Task: estimate the LDA result for Re substituting for Ga in hexagonal YGaO3 [P63cm] (1 in 6).
Answer: net spin moment of the cell 3.987 μB and largest spin moment on one atom 2.839 μB

Task: estimate the PBEsol+DMFT result for CaMnC2O6 [R-3].
Answer: largest lasting moment of a d shell in the paramagnet 4.854 μB and largest instantaneous moment of a d shell 4.869 μB

Q: What does LDA give for an Ag-on-Pb substitution (Ag_Pb) (site 2 of 3) in Pb3TiO5 [P2_1] (x_Ag = 16.7%)?
A: The theoretical gap between filled and empty levels is 0.138 eV.

Task: estimate the r²SCAN result for a neutral missing Ca atom (V_Ca) in CaMg2La [Fm-3m] (simulation box of 32 atoms).
Answer: mean outward shift of the defect site's first shell of neighbours -0.149 Å and largest shift of a host atom 0.149 Å

Task: estimate the HISS result for the (100) face of HfNi2Si2 [P4/nmm] (3.7-Å-thick slab) (remark: doubtful: it includes the strain energy of another functional's geometry).
Answer: surface energy 2.1 J/m2

Task: estimate the GGA-PBEsol result for the (110) face of Hf5RuRh4 [P4/mmm] (4.6-Å-thick slab).
Answer: surface energy 1.8 J/m2

Task: estimate the MACE-MPA-0 (machine-learned potential) result for TaNbPd10Ag4 [Cmmm].
Answer: shear modulus (Hill average) 56.52 GPa, Young's modulus (Hill average) 149.7 GPa, highest zone-centre vibration of the computed cell 203.2 cm⁻¹, energy of mixing from NbPd5Ag2 and TaPd5Ag2 in the I4/mmm structure 0.429 meV/atom, Poisson's ratio (Hill average) 0.324 and longitudinal speed of sound in a polycrystal 4.370 km/s

Q: What does GGA-PBEsol give for a neutral missing Te atom (V_Te) in HgZn2SeTe2 [I-4m2] (simulation box of 30 atoms)?
A: The mean outward shift of the defect site's first shell of neighbours is -0.244 Å and the largest shift of a host atom is 0.956 Å.

Task: estimate the LDA result for the (001) surface of Li2TeS3 [P21/c] (7.7 Å film).
Answer: theoretical smallest direct gap 1.057 eV
When bulk Li2TeS3 (P21/c) is measured, the band gap is 1.95 eV (powder, diffuse reflectance).

Task: estimate the GGA-PBEsol result for the (100) face of CaZn2GaAl [I-4m2] (10.1-Å-thick slab) (remark: doubtful).
Answer: density of states within about 0.2 eV of the Fermi level 0.405 states/eV per atom

Task: estimate the HSE06 result for a Sc-on-Te substitution (Sc_Te) (site 1 of 3) in α-arsenic(III) telluride (1/18 substitution) (remark: doubtful: it includes the strain energy of another functional's geometry).
Answer: substitution energy -0.6 eV

Q: What does r2SCAN+SOC give for the (010) face of Ag5SnSe6 [C2/m] (17.3-Å-thick slab) (remark: doubtful: it includes the strain energy of another functional's geometry)?
A: The surface energy is 0.5 J/m2.

Q: What does MACE-MPA-0 (machine-learned potential) give for MnCoPt2Pd2Ni10 [I4/mmm]?
A: The formation energy is 0.0 eV/atom.

Q: What does r²SCAN give for a neutral missing Si atom (V_Si) (next to 2 Ge, 1 Si and 1 Sn) in Si4Ge3Sn [Amm2] (32-atom cell, μi = μi(pure element))?
A: The formation energy is 1.6 eV.

Task: estimate the GGA-PBEsol result for Pd2Co2Ni2Si2Ge [Pm].
Answer: formation energy -0.5 eV/atom

Q: What does r2SCAN+rVV10 give for the (100) face of SrMgSi [Pnma] (15.5-Å-thick slab)?
A: The ionization energy is 4.3 eV.

Task: estimate the Stillinger-Weber (force field) result for Hg2Zn3Se3Te2 [Cm].
Answer: lowest optical phonon at the zone centre (negative if imaginary) 48.93 cm⁻¹

Q: What does rVV10 give for a neutral Nb interstitial in NiNb2S6 [C2/m] (27-atom cell)?
A: The density of states within about 0.4 eV of the Fermi level is 0.340 states/eV per atom.

Q: What does r²SCAN give for Pd7GaAs2 [I4/mmm]?
A: The formation energy is -0.4 eV/atom.

Q: What does r2SCAN+rVV10 give for the (110) face of V2CoPd [P4/mmm] (7.4-Å-thick slab)?
A: The surface energy is 2.8 J/m2.

Q: What does r2SCAN+SOC give for a neutral missing Zn atom (V_Zn) in La3ZnO [Imma] (simulation box of 30 atoms)?
A: The density of states within about 0.4 eV of the Fermi level is 0.750 states/eV per atom.

Q: What does PET-OMat-S (machine-learned potential) give for Ta4NiPt3Si4 [P-43m] (remark: doubtful: the cell and its end members may not have kept one structure)?
A: The energy of mixing from TaPtSi and TaNiSi in the F-43m structure is -2.098 meV/atom.

Task: estimate the PET-OMat-S (machine-learned potential) result for a neutral Se-on-Ga antisite (Se_Ga) in LaGaSe2 [C2] (32-atom cell, μi = μi(pure element)).
Answer: formation energy 1.3 eV

Task: estimate the WC result for Ti5Si2N3 [Immm] (remark: doubtful: it includes the strain energy of another functional's geometry).
Answer: formation energy -1.4 eV/atom

Task: estimate the r²SCAN result for TiVO4 [I4_1md].
Answer: density of states within about 0.4 eV of the Fermi level 0.260 states/eV per atom, spin polarisation near the Fermi level 99.67 % and largest spin moment on one atom 0.881 μB

Task: estimate the GGA-PBEsol result for a neutral missing Pt atom (V_Pt) (11-fold site) in Pt5SiBi [P4/mmm] (28-atom cell, μi = μi(pure element)).
Answer: formation energy 0.9 eV

Task: estimate the HISS result for ScTa5Nb10C8 [Cm] (dopants far apart).
Answer: density of states within about 0.4 eV of the Fermi level 0.248 states/eV per atom

Q: What does BEEF-vdW give for a (11-20) surface slab of PtPdNi2 (approximately 8 Å thick)?
A: The net magnetic moment is 0.6 μB/atom.

Task: estimate the r²SCAN result for a Ti-on-Hf substitution (Ti_Hf) in YHfGe [P4/nmm] (1/8 substitution).
Answer: substitution energy -0.1 eV

Q: What does r²SCAN give for a neutral missing Cd atom (V_Cd) in Cs2Cd2SPo2 [C2/m] (28-atom cell, μi = μi(pure element))?
A: The formation energy is 2.8 eV.

Q: What does r²SCAN give for a Zr-on-W substitution (Zr_W) (site 1 of 3) in Nb2W5C2N5 [P-6m2] (x_Zr = 20%)?
A: The density of states within about 0.4 eV of the Fermi level is 0.277 states/eV per atom.

Task: estimate the TM result for Zn6SSe5 [Pmm2].
Answer: theoretical widest gap near the Fermi level 1.572 eV and theoretical gap between filled and empty levels 1.572 eV